{"formula": "CdI2-type FeBr2", "xc": "rev-vdW-DF2", "volume [Å³ per atom]": 24.2, "experimental value": "volume 25.63 Å³/atom (293 K, diffraction)"}
{"formula": "RuNiGe2", "sg": "Pmn21", "xc": "DFT-PBE", "volume [Å³ per atom]": 14.4}
{"formula": "Cd3HgTe3S", "sg": "Cm", "xc": "Stillinger-Weber (force field)", "volume [Å³ per atom]": 31.5}
{"formula": "Hf3Sb", "sg": "P63/mmc", "xc": "PET-OMAD-S (machine-learned potential)", "volume [Å³ per atom]": 20.9}
{"formula": "D023 ZrAl3", "sg": "I4/mmm", "xc": "MACE-MPA-0 (machine-learned potential)", "volume [Å³ per atom]": 17.2, "experimental value": "volume 17.28 Å³/atom (diffraction)"}
{"formula": "Pt4GeSi", "sg": "C2/m", "xc": "PET-OMAD-S (machine-learned potential)", "volume [Å³ per atom]": 15.8}
{"formula": "Pt3Se4Te2", "sg": "P3m1", "xc": "PBE+D3(BJ)", "volume [Å³ per atom]": 21.1}
{"formula": "PbSi3C2Ge2", "sg": "Pm", "xc": "DFT-PBE", "volume [Å³ per atom]": 17.5}
{"formula": "InGaSSe", "sg": "R3m", "xc": "PBE+D3(BJ)", "volume [Å³ per atom]": 25.2}
{"formula": "BaSrHfTiO6", "sg": "Pmmm", "xc": "vdW-DF-cx", "volume [Å³ per atom]": 13.2}
{"formula": "MgAl2", "sg": "P-3m1", "xc": "DFT-PBE", "volume [Å³ per atom]": 18.5}
{"formula": "CdZn3O4", "sg": "P3m1", "xc": "DFT-PBEsol", "volume [Å³ per atom]": 12.7}
{"formula": "IrNiSi2", "sg": "Pmc21", "xc": "DFT-PBE", "volume [Å³ per atom]": 13.4}
{"formula": "PtNiGe2", "sg": "Pmn21", "xc": "DFT-PBEsol", "volume [Å³ per atom]": 14.7}
{"formula": "MnFe2Co2Ni7", "sg": "P2/m", "xc": "MACE-MPA-0 (machine-learned potential)", "volume [Å³ per atom]": 11.3}
{"formula": "L12 AgPt3", "sg": "Pm-3m", "xc": "EAM (force field)", "volume [Å³ per atom]": 15.1, "experimental value": "volume 14.83 Å³/atom (diffraction)"}
{"formula": "Na3LiInVO6", "sg": "P1", "xc": "DFT-PBEsol", "volume [Å³ per atom]": 14.5}
{"formula": "TiHfCN", "sg": "P4/mmm", "xc": "DFT-PBE", "volume [Å³ per atom]": 11.1}
{"formula": "In6TeSSe4", "sg": "Cm", "xc": "PBE+D3(BJ)", "volume [Å³ per atom]": 29.6}
{"formula": "orthorhombic WP2", "xc": "MACE-MPA-0 (machine-learned potential)", "volume [Å³ per atom]": 14.6, "experimental value": "volume 14.64 Å³/atom (diffraction)"}
{"formula": "K2NaLiAu4S4", "sg": "Imm2", "xc": "MACE-MPA-0 (machine-learned potential)", "remark": "doubtful: it relaxed to a cell whose proportions differ from the given one's by over 8%", "volume [Å³ per atom]": 27.9}
{"formula": "In2GaAlO6", "sg": "Cm", "xc": "DFT-PBEsol", "volume [Å³ per atom]": 11.2}
{"formula": "CsBiF6", "sg": "R-3", "xc": "PET-MAD-S 1.6 (machine-learned potential)", "volume [Å³ per atom]": 19.0, "experimental value": "volume 18.78 Å³/atom (diffraction)"}
{"formula": "W6Ta", "sg": "P-1", "xc": "EAM (force field)", "volume [Å³ per atom]": 16.1}
{"formula": "Al", "sg": "R-3m", "xc": "PET-OMat-S (machine-learned potential)", "volume [Å³ per atom]": 23.8, "experimental value": "Al (Fm-3m): volume 16.41 Å³/atom (diffraction)"}
{"formula": "Nb", "sg": "Im-3m", "xc": "PET-OMat-S (machine-learned potential)", "volume [Å³ per atom]": 18.3, "experimental value": "volume 18.07 Å³/atom (diffraction)"}
{"formula": "In2GaAsSb2", "sg": "P3m1", "xc": "DFT-PBEsol", "volume [Å³ per atom]": 30.5}
{"formula": "orthorhombic-II ZrO2", "xc": "r²SCAN+D3(BJ)-ATM", "volume [Å³ per atom]": 10.1, "experimental value": "ZrO2 (P21/c): volume 11.74 Å³/atom (diffraction)"}
{"formula": "MoPO5", "sg": "P4/n", "xc": "DFT-r2SCAN", "volume [Å³ per atom]": 11.6, "experimental value": "MoPO5 (Cc): volume 12.23 Å³/atom (300 K, diffraction)"}
{"formula": "lautite (CuAsS)", "sg": "Pnma", "xc": "revPBE+D3(BJ)", "volume [Å³ per atom]": 18.7, "experimental value": "volume 19.37 Å³/atom (diffraction)"}
{"formula": "Co2LiCuO8", "sg": "Immm", "xc": "MACE-MPA-0 (machine-learned potential)", "volume [Å³ per atom]": 9.8}
{"formula": "WGe2", "sg": "I4/mmm", "xc": "PET-OMat-S (machine-learned potential)", "volume [Å³ per atom]": 15.4}